Simulation summary

Tm2Zn17 in R-3m by the Hubbard-I limit (on PBEsol, with multiplets scaled to measurement) -> valence of the f ion in the Hubbard-I limit 3, valence-band-to-f charge-transfer energy in the Hubbard-I approximation 1.5 eV
Ag₃Cl₄Cs₅ in P3̄m1 by r²SCAN, from the optical spectrum -> ħω_p (Drude) 2.90 eV
BiCs₂Se₆ in R3̄ by r²SCAN+rVV10 -> energy above the lowest-energy combination of other phases 60 meV/atom, electronic DOS g(EF) 0.29 per eV per atom
PtSnZn in F4̄3m by DFT-PBE -> theoretical density 10.39 g/cm³, energy above the lowest-energy combination of other phases 10 meV/atom, energy of cohesion 3.72 eV per atom, electronic DOS g(EF) 0.40 per eV per atom
La₂O₆SnZn in R3̄ by r²SCAN, averaged at 300 K -> average effective mass of holes 1.31 m0
AcOsN2 in P4/mmm by DFT-PBEsol -> average volume per atom 14.9 A^3/atom
BrCuSeZn in Pmmn by a learned potential, which relaxed it where DFT didn't -> MLIP-optimized volume 22.34 A^3/atom, ΔEf (MLIP-only relaxation) -0.652 eV per atom, E_hull (ML potential only, no DFT relaxation) 57 meV/atom
Ba2AgS2I2 in I4/mmm by r²SCAN+rVV10 -> computed band gap Eg 0.00 eV
potassium peroxide in Immm by DFT-r2SCAN -> formation energy per atom -1.18 eV per atom; vs experiment: K2O2 (Cmce): formation enthalpy -496 kJ/mol, or -1.29 eV/atom (298 K)
Li₂Zn₅ in P6/mmm by r²SCAN+rVV10 -> average volume per atom 15.1 A^3/atom
LiPd2Ag2 in R-3m by DFT-r2SCAN -> formation energy per atom -0.18 eV per atom
PtSiTi in F4̄3m by DFT-r2SCAN -> computed band gap Eg 1.09 eV
CsPbSb in Imm2, temperature: 600, doping: 20 by scattering in proportion to the density of states in r²SCAN with spin-orbit coupling -> thermoelectric power for 10²⁰ electrons/cm³ at 600 K assuming a relaxation time inversely proportional to the density of states -230 uV/K, p-type Seebeck coefficient S (10²⁰ cm⁻³, 600 K, DOS-proportional scattering) 214 uV/K
BiSeTe₂ in Cmcm by r²SCAN+rVV10 -> magnetic moment 0.00 μB per atom
germanium monosulfide in P2₁3 by r²SCAN+rVV10 -> computed band gap Eg 2.12 eV; vs experiment: GeS (orthorhombic): band gap 1.6 eV (indirect)
RbTe₂Y₃Zn₄ in R3m by DFT-r2SCAN -> average volume per atom 27.0 A^3/atom
F₂OTe in P2₁2₁2₁ by r²SCAN+rVV10 -> formation energy per atom -1.84 eV per atom
CsNa₂ in Imma by DFT-r2SCAN -> formation energy per atom 0.02 eV per atom
lithium hexafluoroarsenate in R3̄ by r²SCAN+rVV10 -> theoretical density 3.70 g/cm³, energy above the lowest-energy combination of other phases -141 meV/atom, energy of cohesion 3.88 eV per atom
As₂CaGa₂ in R3̄m by DFT-r2SCAN -> lowest optical phonon frequency at Γ 76 cm^-1, frequency of the highest optical mode at q = 0 neglecting LO–TO splitting 281 cm^-1
ScZr3Ni2 in Cmcm by DFT-r2SCAN -> magnetic moment 0.00 μB per atom
CdI2-type iridium ditelluride by r²SCAN+rVV10 -> magnetic moment 0.00 μB per atom
sodium hexafluorophosphate in P6₃22 by DFT-PBEsol -> average volume per atom 16.3 A^3/atom; vs experiment: NaPF6 (Fm-3m): volume 13.79 Å³/atom (diffraction)
rhombohedral copper(I) iodide in R3̄m by DFT-r2SCAN -> electron density-of-states effective mass 0.25 m0, m*e along the lightest axis 0.19 m0, largest principal value of the conduction-band effective mass tensor 0.30 m0, energy of the next band above the CBM at the same k-point, relative to the CBM 1.47 eV, density of states effective mass of holes mdh 3.42 m0, hole effective mass in the lightest direction 1.14 m0; vs experiment: CuI (F-43m): hole mass 1.4 m_e (from emission band temperature shift, exciton-electron collision emission); CuI (γ, zincblende, F-43m): electron mass 0.3 m_e